Computed values

| Crystal | Symmetry | Case | lab value | Method | Remark | Result |
|---|---|---|---|---|---|---|
| LiHgBr3 | C2/m | -0.5% biaxial strain in the (001) plane | - | CHGNet 0.3.0+D3(BJ) (machine-learned potential) | - | volume 28.3 Å³/atom |
| Zn6S3TeSe2 | C2 | - | - | GGA-PBEsol | - | longitudinal speed of sound in a polycrystal 4.666 km/s; transverse speed of sound in a polycrystal 2.467 km/s; elastic Debye temperature 294.9 K |
| chalcopyrite copper aluminum ditelluride | - | +3% biaxial strain parallel to (100), zero out-of-plane strain | unstrained CuAlTe2 (I-42d): band gap = 2.06 eV | HSE | - | computed band gap 1.94 eV |
| YMoO3 | Pnma, #62 | uniaxial strain ε = -1.2% along [001] | - | r²SCAN+D3(BJ)-ATM | not the ground state | net magnetic moment 0.60 μB/atom |
| SrCaRuH6 | F-43m, #216 | - | - | GGA-PBEsol | - | bulk modulus 56 GPa |
| silver copper sulfide (AgCuS) | P6_3/mmc, #194 | - | AgCuS (Pmc21): volume = 17.63 Å³/atom (120 K, diffraction) | vdW-DF2 | - | volume 19.2 Å³/atom |
| BaSrMg2Si2 | P4mm, #99 | - | - | r²SCAN-L | - | density of states within about 0.4 eV of the Fermi level 0.117 states/eV per atom |
| SrPdZn2In | Imm2 | - | - | r²SCAN+SOC | - | formation energy -0.45 eV/atom |
| Cu3NiAl8 | Pm-3m, #221 | - | - | GGA-PBEsol | - | bulk modulus 108 GPa |
| CaRh2ZnSi | I4mm | at 5 GPa | - | PET-MAD-S 1.6 (machine-learned potential) | without LO-TO splitting | highest zone-center phonon frequency 398 cm-1 |
| Sc2ZnAl3 | R-3m, #166 | biaxial ε∥ = -0.75%, (0001) plane | - | r²SCAN | without LO-TO splitting | highest zone-center phonon frequency 466 cm-1 |
| TaPtAl | F-43m, #216 | uniaxial strain ε = -2.4% along [110] | - | mBEEF | - | volume 17.6 Å³/atom |
| Au2Br3Cl | Pm, #6 | - | - | rVV10 | - | bulk modulus 22 GPa |
| NaAlSiSe4 | I-4, #82 | using the AgAlSiSe4 cell parameters | - | HSE | without LO-TO splitting | highest zone-center phonon frequency 442 cm-1 |
| In2Ga5As7 | R3m, #160 | - | - | HSE | - | formation energy -0.41 eV/atom |
| InGa2As2Sb | Cm, #8 | - | - | GGA-PBEsol | - | elastic Debye temperature 256.2 K |
| HfMoTi2N4 | Pmm2, #25 | - | - | r²SCAN+D3(BJ)+SOC | - | volume 10.0 Å³/atom |
| hafnium(IV) nitride (Hf3N4) | C2/m, #12 | - | - | r²SCAN | - | mean electronic relative permittivity 8.544; long-wavelength refractive index (mean over directions) 2.923 |
| MgCd7SSe7 | P3m1 | -1.5% biaxial strain in the (0001) plane, other dimensions held | - | GGA-PBEsol | - | energy relative to the unstrained cell 4.693 meV/atom; mean in-plane stress, positive in tension -1.882 GPa |
| TiV2TaSi4 | Pmm2 | - | - | PET-OMat-S (machine-learned potential) | - | shear modulus (Hill average) 43.86 GPa; Young's modulus (Hill average) 120.5 GPa; Poisson's ratio (Hill average) 0.374; longitudinal speed of sound in a polycrystal 5.837 km/s; transverse speed of sound in a polycrystal 2.622 km/s; elastic Debye temperature 361.8 K |
| L21 TiCo2Ge | - | biaxial ε∥ = +2%, (110) plane | - | GGA-PBEsol | without LO-TO splitting | highest zone-center phonon frequency 256 cm-1 |
| Pt2AgGa2 | P-3m1, #164 | - | - | RPA@PBEsol | doubtful: it includes the strain energy of another functional's geometry | formation energy -0.41 eV/atom |
| LaZn3Si | Fmm2 | - | - | HSE | - | volume 19.1 Å³/atom |
| BeHg3Te3S | R3m, #160 | - | - | GGA-PBEsol | - | mean electron effective mass 0.05 m_e |
| ZrV3C4 | Pm-3m | on the lattice of TaV3C4 | - | HSE | - | computed band gap 0.00 eV |
| V4Mo3W | Fmmm, #69 | - | - | rev-vdW-DF2 | - | computed band gap 0.00 eV |
| Fe3Ni3Sb2As | P-6, #174 | - | - | MS0 | not the ground state | net magnetic moment 0.80 μB/atom |
| Y3ZnAl2 | P4/mmm | - | - | GGA-PBEsol | - | elastic constant C33 90.04 GPa; elastic constant C44 66.52 GPa; Drude plasma energy (mean over directions) 3.185 eV; Drude plasma energy (in the basal plane) 3.340 eV; Drude plasma energy (along c) 2.848 eV; resistivity times mean free path, ρλ (mean over directions) 21.75 10⁻¹⁶ Ω m² |
| Pb2Zn3S3Se2 | R3m | - | - | GGA-PBEsol | - | volume 25.2 Å³/atom |
| Cu2Al3 | I4/mmm, #139 | - | - | GGA-PBEsol | - | lowest optical phonon at the zone centre (negative if imaginary) 74.88 cm⁻¹ |
| ZnSnP2 | P-4m2 | -2% biaxial strain in the (001) plane | - | r²SCAN | - | strain normal to the (001) plane 1.904 % |
| BiSbOS2 | P4/nmm | - | - | rVV10 | - | formation energy -0.79 eV/atom |